DFT results

ScGe2BiTe5 [P3m1] ((0001) biaxial strain, ε = -1%) was studied in rev-vdW-DF2, where its volume equals 29.4 Å³/atom.

MgMn2Hg2Te5 [Imm2] was studied in PET-OMat-S (machine-learned potential), where its volume equals 34.2 Å³/atom.

BaAgNiAl5 [C2] was studied in DFT-PBEsol, where its volume equals 19.1 Å³/atom.

Within DFT-r2SCAN, SrY2S4 [P2/m] is found to have a volume of 27.2 Å³/atom.

Hf2ZrSe4Te2 [C2/m] was studied in r2SCAN+D3(BJ), where its volume equals 27.4 Å³/atom.

Within PET-OMAD-S (machine-learned potential), PdAu [R-3m] ((11-20) biaxial strain, ε = +3%) is found to have a volume of 16.2 Å³/atom.

NaMg2AlSe4 [I-42m] was studied in DFT-r2SCAN, where its volume equals 26.4 Å³/atom.

Within DFT-r2SCAN, Nb3HfO8 [Pmmm] (+1% [100] uniaxial strain) is found to have a volume of 12.0 Å³/atom.

C18H10Cl2O2S2 [P-1] (under 2 GPa pressure) was studied in r2SCAN+D3(BJ), where its volume equals 9.9 Å³/atom. When C18H10Cl2O2S2 (P-1) at ambient pressure is measured, the volume is 11.20 Å³/atom (130 K, diffraction).

Within PET-OMat-S (machine-learned potential), InGa5Al2P2As6 [Fmm2] ((001) biaxial strain, ε = -4.5%) is found to have a volume of 22.5 Å³/atom.

Within DFT-PBEsol, LiMgSeH [R-3m] is found to have a volume of 17.9 Å³/atom.

Within optB88-vdW, B4NP2As [P3m1] (under 2.5 GPa pressure) is found to have a volume of 10.8 Å³/atom.